First-principles data

formula  space group  case  functional  result  measured
enargite-type copper selenophosphate  -  -  r2SCAN0  calculated width of the largest electronic gap close to E_F 1.921 eV; calculated ε(lowest unoccupied) − ε(highest occupied) 1.921 eV  band gap = 1.35 eV (optical band gap)
orthorhombic VMoTa2S8  Pmm2, #25  neutral S-on-Ta antisite defect (S_Ta) (site 1 of 2), 24-atom cell  r2SCAN+D3(BJ)  average nearest-neighbor outward relaxation at the defect site 0.045 Å; largest displacement magnitude among host-lattice atoms 0.108 Å  -
SrGeN2  P21/c  -  mBJ  calculated width of the largest electronic gap close to E_F 4.116 eV; calculated ε(lowest unoccupied) − ε(highest occupied) 4.116 eV  -
tetragonal SnNi2Zr2  P42/mnm, #136  (100) surface plane, 3.5 Å film  vdW-DF  electron work function 3.31 eV  -